First-principles data

[PET-OMAD-S (machine-learned potential)] vacancy-ordered double perovskite rubidium hexabromostannate in Fm-3m, no. 225: ΔE_f = -1.34 eV atom⁻¹
[PET-OMat-S (machine-learned potential)] MnCoNi6 in P4/mmm, no. 123: ΔE_f = -0.05 eV atom⁻¹
[SevenNet-0 (machine-learned potential)] BaPbZr2O6 in Pmm2, no. 25: ΔE_f = -2.86 eV atom⁻¹
[PBE+D3(BJ)] W2Mo2SSe7 in P3m1: a = 3.263 Å, lattice constant c = 25.34 Å, ρ = 8.133 g/cm3, average nearest-neighbor distance ⟨d_NN⟩ = 2.511 Å, min. S–1NN distance = 2.417 Å, largest S–ligand distance in the first coordination shell = 2.417 Å
[PBEsol] ordered Mg0.5Zn0.5O in Cm, no. 8, +1.5% biaxial strain in the (001) plane (remark: without LO-TO splitting): maximum zone-center phonon frequency (no LO-TO splitting) = 534 cm⁻¹
[LDA] cubic BaCl2 in Fm-3m (remark: doubtful): CBM effective mass = 0.85 mₑ
[LDA] MnFe2CoNi8 in Pmmm, no. 47: total magnetic moment per atom = 1.18 μ_B/atom
[PW91] Ag2NiSn in Pm, +2.25% biaxial strain in the (001) plane: cell volume per atom = 17.8 Å^3/atom
[PBEsol] M'-type yttrium tantalate, +1.2% biaxial strain in the (010) plane: a = 5.166 Å, cell length b = 5.360 Å, lattice constant c = 5.350 Å, ρ = 7.536 g/cm3, average nearest-neighbor distance ⟨d_NN⟩ = 1.987 Å, min. Ta–1NN distance = 1.879 Å; vs lab value: YTaO4 (M' monoclinic, P2/c): density 7.55 g/cm³ (lightly doped phosphor); YTaO4 (P2/c): a = 5.108 Å (powder XRD, on the paper's own axes)
[PBEsol] FeCo3 in Cmmm, +2.25% uniaxial strain along [001], other dimensions held: average nearest-neighbor distance ⟨d_NN⟩ = 2.476 Å, min. Fe–1NN distance = 2.476 Å, largest Fe–ligand distance in the first coordination shell = 2.537 Å
[PBEsol] Co3InPbS2 in R-3m, no. 166, -4.5% biaxial strain in the (0001) plane: ε_zz (z normal to the (0001) plane) = 2.868 %
[PET-OMat-S (machine-learned potential)] MnFe6Pt in P4/mmm, no. 123, +0.5% uniaxial strain along [110]: cell volume per atom = 12.3 Å^3/atom